Within HSE06 hybrid DFT, Au3GeLa4 (Pmm2, #25) is found to have a calculated energy band gap of 0.00 eV.

Within WC, CuCr5Se8 (F-43m) (-1.2% biaxial strain in the (001) plane) is found to have a calculated energy band gap of 0.00 eV.

Ba2Cu3Se2Te2 (I4/mmm, #139) (cell parameters taken from Ba2Ag3Se2Te2) was studied in HSE06 hybrid DFT, where its calculated energy band gap equals 0.00 eV.

Within HSE06 hybrid DFT, Zr4FeIr3 (I4/mmm) is found to have a calculated energy band gap of 0.00 eV.

Within evGW@r2SCAN, CS2 (P42/mnm, #136) is found to have a calculated energy band gap of 6.15 eV.

Hg2S3Zn (P-3m1, #164) was studied in rVV10, where its calculated energy band gap equals 0.00 eV.

Within LDA (VWN), Au5NiAs (P4/mmm) is found to have a calculated energy band gap of 0.00 eV.

Cu2U (Cmcm, #63) was studied in optPBE-vdW (remark: doubtful: the cell isn't fully relaxed), where its calculated energy band gap equals 0.00 eV.

Within LAK, AlAsIn2P2 (P3m1, #156) (+1.6% biaxial strain parallel to (0001), zero out-of-plane strain) is found to have a calculated energy band gap of 1.40 eV.

C26H18N4Ni (Cmc21, #36) (external pressure of 4 GPa) was studied in revPBE0 (remark: doubtful: the k-mesh, or the interpolation on it, may be too coarse), where its calculated energy band gap equals 2.44 eV.

Within HSE06+D3, BrSbSe (P63mc, #186) is found to have a calculated energy band gap of 1.46 eV. When BrSbSe (SbSI type, Pnma) is measured, the band gap is 1.84 eV.

Within OFR2, PdPt2Se6 (P-31m, #162) (67% unlike-species pairs, P-31m ordering) is found to have a calculated energy band gap of 0.00 eV.

Within HISS, 3R-Se2Ta is found to have a calculated energy band gap of 0.00 eV. In the lab, Se2Ta (R3m) shows a band gap of 0 eV (a metal, no gap).

HgPbSe2 (P-4m2, #115) (cell parameters taken from CdHgSe2) was studied in HSE06 hybrid DFT, where its calculated energy band gap equals 1.01 eV.

Within PBEsol+D3, Cu2GeO4Sr (I-42m, #121) is found to have a calculated energy band gap of 0.00 eV.

BaO6Sb2 (P-31m, #162) was studied in PBE0@PBE, where its calculated energy band gap equals 5.49 eV.